Calculated properties

rhombohedral MoB2, point defect In_Mo, x_In = 12.5%; r²SCAN; lattice constant a: 3.025 Å; lattice constant c: 21.27 Å; mean distance from the doped site to its 10 nearest neighbours: 2.473 Å; change in volume per atom: 2.665 %
zinc-blende CdSe (110), slab thickness = 4.3 Å; r2SCAN+rVV10 (remark: doubtful: it includes the strain energy of another functional's geometry); surface energy: 0.40 J/m2
IrNiSn4 (101) in P4/mmm, tetragonal, slab thickness = 14.5 Å; BEEF-vdW (remark: doubtful: it includes the strain energy of another functional's geometry); surface energy: 0.58 J/m2
UO3 in Pm-3m, cubic; HISS; computed band gap: 4.03 eV; vs measured: band gap 2.17 eV (experimental value quoted from Idriss)
RuPt2NiAl4 in I4/mmm, tetragonal, point defect Ru_Al^×, 32-atom supercell, referenced to the pure elements; GGA-PBEsol; defect formation energy: 2.29 eV
Ba2ZnSn in P2_1/m, monoclinic, point defect Al_Sn, 1 in every 8 substituted; vdW-DF-cx (remark: doubtful: it includes the strain energy of another functional's geometry); substitution energy: 1.48 eV
D023 ZrAl3; GGA-PBEsol; energy of formation: -0.51 eV/atom; vs measured: formation enthalpy -206.4 kJ/mol (D023 tetragonal (tI16), 298 K, solution calorimetry in liquid Al)
ZrTi2N3 in P-3m1, trigonal, point defect C_N (site 4 of 4), 1 in every 24 substituted; r2SCAN+D3(BJ) (remark: doubtful: it includes the strain energy of another functional's geometry); substitution energy: 1.86 eV
TaMoS3Te in P2/m, monoclinic, two-dimensional crystal, 2-layer-thick film; rVV10; work function: 5.83 eV
Ga2NP in P1, triclinic; r²SCAN; computed band gap: 0.63 eV
Ca2Ni4AlSi3 in C222, Ge substituting for Si (4-fold site), 1 in 9; r²SCAN; substitution energy: 0.19 eV
Rb2AgRhCl6 in P-3m1, trigonal; PET-OMat-S+D3(BJ) (machine-learned potential); energy of formation: -1.40 eV/atom
Ta3W2Mo in Pm, monoclinic, point defect V_W^× (8-fold site), 36-atom supercell, referenced to the pure elements; HSE (remark: doubtful: it includes the strain energy of another functional's geometry); defect formation energy: 4.55 eV
YSc5Ni2Zn4 in C2/m, monoclinic; r²SCAN; transverse speed of sound in a polycrystal: 2.852 km/s; elastic Debye temperature: 360.9 K
Ca6Mg5Al in Immm, (001) surface, 8.2 Å film; GGA-PBEsol; work function: 3.24 eV
Fe3Pt2Pd (101) in P4/mmm, tetragonal, slab thickness = 10.4 Å; GGA-PBEsol (remark: doubtful: the result may have an error that comes from the set-up or the analysis); largest spin moment on one atom: 3.065 μB